Simulation summary

Task: estimate the DFT (r2SCAN) result for Hf1 Hg1 La1 Sb3 (P21/m) (remark: without LO-TO splitting).
Answer: highest zone-center phonon frequency 159 cm-1

Experimentally, unstrained ZnGeP2 (I-42d) has a highest zone-centre phonon of 399 cm⁻¹ (optical phonon spectroscopy).
Q: What does PET-OMAD-S+D3(BJ) (machine-learned potential) give for zinc germanium diphosphide (I-42d) (lattice parameters set to ZnGeAs2 values) (remark: without LO-TO splitting)?
A: The highest zone-center phonon frequency is 337 cm-1.